| crystal | space group | system | measured | theory | remark | result |
|---|---|---|---|---|---|---|
| orthorhombic PtZrP | Pnma, orthorhombic | wavelength: 633, thickness: 10 | - | PBEsol, from the optical spectrum | - | Drude plasma frequency 2.89 eV |
| trigonal SnZrS4 | P-3m1, trigonal | - | - | r²SCAN+rVV10 | - | static relative permittivity 21.3 |
| tetragonal AgTcLu2 | P4/mmm, tetragonal | - | - | DFT-r2SCAN | - | formation energy per atom -0.24 eV per atom |
| 1T-GeS2 | P-3m1 | - | - | r²SCAN+D4 | - | minimum energy spacing between the highest and second-highest valence bands near the band edge 0.16 eV; effective hole mass mh* along the direction of smallest mass 0.39 m_e; maximum eigenvalue of the hole effective-mass tensor 4.67 m_e; VB1–VB2 splitting at the VBM 0.35 eV; mean conduction-band effective mass parallel to the layers 0.30 m_e |
| KZnHF2 | P4/mmm | - | - | r²SCAN+rVV10 | - | density 3.87 g/cc; energy relative to competing phases 58 meV atom⁻¹; cohesive energy (E_coh) 3.32 eV per atom |
| trigonal ZnSr6H12Br2 | P-3, trigonal | - | - | DFT-r2SCAN | - | formation energy per atom -0.82 eV per atom |
| cotunnite-type lead(II) bromide | - | - | - | DFT-r2SCAN | - | electron density-of-states effective mass 2.49 m_e; minimum directional electron effective mass 0.55 m_e; heaviest principal electron mass 1.22 m_e; splitting between the lowest and next conduction bands at the conduction band minimum 0.05 eV; hole density-of-states effective mass 7.85 m_e; effective hole mass mh* along the direction of smallest mass 1.31 m_e |
| trigonal ordered SiI0.5Cl0.5 | P3m1, trigonal | - | - | r²SCAN+rVV10 | - | total magnetic moment per atom 0.00 μB per atom |
| 3R-cuprous aluminate | - | - | density 5.104 g/cm³ (rhombohedral, X-ray) | r²SCAN+rVV10 | - | density 5.18 g/cc; energy relative to competing phases -24 meV atom⁻¹; cohesive energy (E_coh) 5.72 eV per atom |
| hexagonal ordered InTe0.5Se0.5 | P63mc, hexagonal | - | - | DFT-HSE06 | - | volume 35.3 Å³ per atom |
| rhombohedral Bi2PbCs2Te5 | R3m, rhombohedral | - | - | DFT-r2SCAN | - | r2SCAN-calculated ε_inf 11.21 |
| Na2HgO2 | I4/mmm | - | - | DFT-r2SCAN | - | mean refractive index change per unit pressure 10.84 10⁻³ per GPa; maximum stress-optic constant C 11.96 per TPa; maximum acousto-optic figure of merit M2 for longitudinal waves 14.09 10⁻¹⁵ s³/kg; maximum Brillouin figure of merit n⁷p²/(ρv) 256.3 10⁻⁹ m² s/kg |
| SrPtSb | P-6m2 | - | - | anisotropic Eliashberg theory in PBEsol | - | superconducting transition temperature from anisotropic Eliashberg theory 1.1 K |
| tetragonal InCu2Ti2 | P4/mbm, tetragonal | - | - | DFT-r2SCAN | - | density 7.19 g/cc; energy relative to competing phases 34 meV atom⁻¹; cohesive energy (E_coh) 4.10 eV per atom; electronic DOS g(EF) 0.25 per eV per atom |
| α-lithium gallium oxide | R-3m, rhombohedral | - | LiGaO2 (Pna21): band gap 5.6 eV (powder, optical band gap) | DFT-HSE06 | - | theoretical band gap Eg 6.00 eV |
| monoclinic Ta2SrN4 | P2/c, monoclinic | - | - | r²SCAN+rVV10, averaged at 300 K | - | avg. mh* 0.46 m_e |
| rhombohedral GaScO3 | R3c, rhombohedral | temperature: 300 | - | Boltzmann equation in PBEsol | - | average lattice thermal conductivity at 300 K (PBEsol) 9.27 W/m-K |
| L12 Ag3Mg | - | - | volume 17.34 Å³/atom (diffraction) | DFT-PBE | - | volume 18.0 Å³ per atom |
| cubic lanthanum oxyfluoride | F-43m, cubic | - | - | DFT-r2SCAN | - | static relative permittivity 15.6 |
| InLiSiO4 olivine | - | - | - | DFT-HSE06 | - | theoretical direct gap Eg^dir 5.17 eV |
| orthorhombic Ru2ThSiC | Cmcm, orthorhombic | - | - | r²SCAN, for the best-conducting or the mean polarisation | above a zero of ε1 at 1.07 eV that is too damped to count | lowest plasmon energy for the most conductive or the average polarisation 17.21 eV |
| monoclinic Li2GeSiO5 | Cm, monoclinic | - | - | r²SCAN+rVV10 | - | total magnetic moment per atom 0.00 μB per atom |
| monoclinic ZnMn2As2 | P2/m, monoclinic | - | - | DFT-r2SCAN | - | theoretical band gap Eg 0.17 eV |
| hexagonal GaGeSe | P63mc, hexagonal | - | - | r²SCAN+rVV10 | - | mean conduction-band effective mass parallel to the layers 0.12 m_e |